Computed values

We ran PBE+D3(BJ) on GaAlPSb (space group P3m1) and found that its mean atomic volume is 24.5 Å3/atom.
We ran LDA on Sn4S3Se5 (space group Cm) and found that its mean atomic volume is 23.5 Å3/atom.
When SnSiGe2 (space group I-42d, #122) ((001) in-plane biaxial strain of +1.5%) is calculated with PBEsol, the mean atomic volume is 24.9 Å3/atom.
When CuAgCl2 (space group R-3m, #166) is calculated with PBE, the mean atomic volume is 19.3 Å3/atom.
We ran PET-OMat-S (machine-learned potential) on Au2BrI (space group R3m, #160) and found that its mean atomic volume is 32.9 Å3/atom.
We ran PET-OMat-S (machine-learned potential) on Co5Ni4Mn (space group P3m1, #156) ([1-100] axis strained uniaxially by +3%) and found that its mean atomic volume is 10.9 Å3/atom.
We ran SCAN on trigonal Te (space group P3121) and found that its mean atomic volume is 33.7 Å3/atom. When Te (P3121) is measured, the volume is 34.00 Å³/atom (diffraction).
When Si-II is calculated with PBEsol, the mean atomic volume is 15.0 Å3/atom. When Si (Fd-3m) is measured, the volume is 20.02 Å³/atom (300 K, diffraction).